First-principles data

Compound & Symmetry & System & Functional & Remark & Result & expt. \\
\hline
Cd3Ru2Y & No. 191 & at 20 GPa & SG4 & - & atomic volume 17 Å^3/atom & - \\
ScFe2O & No. 141 & using the Fe2InO cell parameters & r2SCAN & - & electronic density of states near the Fermi level (within about 0.2 eV) 0.803 states/eV per atom; maximum atom-resolved spin moment 2.459 Bohr magnetons & - \\
Li2PdS2 & Cmc21 & - & PBEsol & - & lowest zone-center optical phonon frequency (negative if imaginary) 42.80 cm-1 & - \\
HfSn2PtS8 & P3m1 & - & r²SCAN+rVV10 & - & effective mass of electrons 0.58 m_e & - \\
Cu2BaO2 & No. 141 & +2% uniaxial deformation along [100] & SevenNet-0 (machine-learned potential) & - & atomic volume 17 Å^3/atom & unstrained Cu2BaO2 (I41/amd): volume = 16.48 Å³/atom (diffraction) \\
AlCo2Sc2 & No. 71 & - & vdW-DF-cx & - & enthalpy of formation -0.5 eV/atom & - \\
VAg2NaS3Se & No. 8 & - & PBEsol & doubtful & hole effective mass (harmonic mean over directions) 0.699 m_e & - \\
ZnAg2La4Mg & No. 166 & - & r²SCAN+D3(BJ) & - & atomic volume 28 Å^3/atom & - \\
GaAlIn3PAs4 & No. 5 & -1.5% equibiaxial strain in (100) & HSE06 & - & calculated direct band gap 1.194 eV; ΔE vs. the undeformed cell 4.563 meV per atom & - \\
Cd2NF & No. 141 & - & r2SCAN & - & electronic density of states near the Fermi level (within about 0.2 eV) 0.091 states/eV per atom & - \\
CsClF6 & No. 166 & - & SevenNet-0 (machine-learned potential) & without LO-TO splitting & top zone-centre optical mode 565 cm-1 & - \\
Cd3BeSeTe3 & No. 38 & - & r2SCAN & - & enthalpy of formation -0.6 eV/atom & - \\